Calculations on Ba<sub>2</sub>Eu(BO<sub>3</sub>)<sub>2</sub> [Cm] with r2SCAN yield a net magnetic moment μ of 0.64 μ_B/atom. Calculations on K3As7 [P-3] with r2SCAN+rVV10 yield a formation enthalpy of -0.42 eV per atom. Calculations on the Mn-Fe-Ru compound Mn<sub>4</sub>FeRu [Cmmm] with r2SCAN yield a formation enthalpy of -0.04 eV per atom. Calculations on the rhenium beryllium silicide Re<sub>2</sub>BeSi<sub>3</sub> [C2] with r2SCAN yield a theoretical lowest direct bandgap of 0.75 eV. Calculations on La2AlO3N [I4mm] with r2SCAN yield a theoretical energy gap of 1.60 eV. With r2SCAN, we obtain for BaCu2SiP3 [Ama2] (no spin) a formation enthalpy of -0.55 eV per atom. With HSE06, we obtain for Mg<sub>2</sub>P<sub>2</sub>O<sub>7</sub>·2H<sub>2</sub>O [C2] a theoretical energy gap of 7.50 eV. Calculations on La<sub>2</sub>Co<sub>3</sub>O<sub>2</sub>Se<sub>4</sub> [P-4m2] (transition: Néel) with r2SCAN fit to orders yield a Curie–Weiss temperature Θ<sub>CW</sub> from exchange parameters fitted to magnetic orderings of -929 K and a magnon band width W<sub>mag</sub> (fit to spin configurations) of 96 meV. Calculations on K2Ag3I5 [P3m1] with r2SCAN+rVV10 yield a mean atomic volume of 37.9 Å³/atom. Calculations on the lutetium bismuth chloride LuBiCl<sub>6</sub> [Amm2] with r2SCAN+rVV10 yield a volumetric mass density of 5.18 g/cm^3 and an E<sub>coh</sub> of 3.78 eV per atom. With r2SCAN, we obtain for Co4P [P-421c] a net magnetic moment μ of 1.24 μ_B/atom. Measurements on Bi2CuO4 (P4/ncc) find a density of 8.56 g/cm³. Calculations on kusachiite (Bi<sub>2</sub>CuO<sub>4</sub>) with r2SCAN+rVV10 yield a volumetric mass density of 8.79 g/cm^3, a formation energy ΔE<sub>cp</sub> relative to the most competing phases of -25 meV per atom and an E<sub>coh</sub> of 4.16 eV per atom. With r2SCAN+rVV10, we obtain for the lanthanum iridium bromide La<sub>4</sub>IrBr<sub>5</sub> [C2/m] a formation enthalpy of -1.78 eV per atom. With HSE06, we obtain for UMgBa2O6 [Fm-3m] a theoretical energy gap of 3.94 eV. Calculations on KBaScH6 [P-6m2] (no spin) with r2SCAN yield a volumetric mass density of 3.09 g/cm^3 and an E<sub>coh</sub> of 2.82 eV per atom. With r2SCAN+rVV10, we obtain for RbReN<sub>3</sub>Cl<sub>5</sub> [Immm] a volumetric mass density of 3.13 g/cm^3, a formation energy ΔE<sub>cp</sub> relative to the most competing phases of 32 meV per atom and an E<sub>coh</sub> of 3.94 eV per atom. Calculations on the rubidium lead iodide RbPbI<sub>3</sub> [Pnma] with r2SCAN yield a net magnetic moment μ of 0.00 μ_B/atom. With r2SCAN, we obtain for Sr<sub>2</sub>La<sub>3</sub>Sb<sub>3</sub>As [P6<sub>3</sub>/mcm] a mean atomic volume of 32.6 Å³/atom. In the lab, PbO (Pbcm) shows a volume of 19.08 Å³/atom (diffraction). Calculations on the lead oxide PbO [Pbcm] with PBE yield a mean atomic volume of 22.4 Å³/atom. With PBE, we obtain for ScBC3 [Pbam] a volumetric mass density of 3.43 g/cm^3, a formation energy ΔE<sub>cp</sub> relative to the most competing phases of 68 meV per atom, an E<sub>coh</sub> of 7.09 eV per atom and an electronic DOS g(E<sub>F</sub>) of 0.15 per eV per atom. Calculations on ZnAuF5 [P-1] with r2SCAN yield a mean atomic volume of 13.9 Å³/atom. With r2SCAN+rVV10, we obtain for Ba<sub>3</sub>Si<sub>6</sub>O<sub>12</sub>N<sub>2</sub> [P-3] a net magnetic moment μ of 0.00 μ_B/atom. With r2SCAN, we obtain for Te<sub>4</sub>O<sub>11</sub>F<sub>2</sub> [C222<sub>1</sub>] a net magnetic moment μ of 0.00 μ_B/atom. Calculations on CoFe3O6 [Pc] with r2SCAN+U yield a net magnetic moment μ of 0.00 μ_B/atom.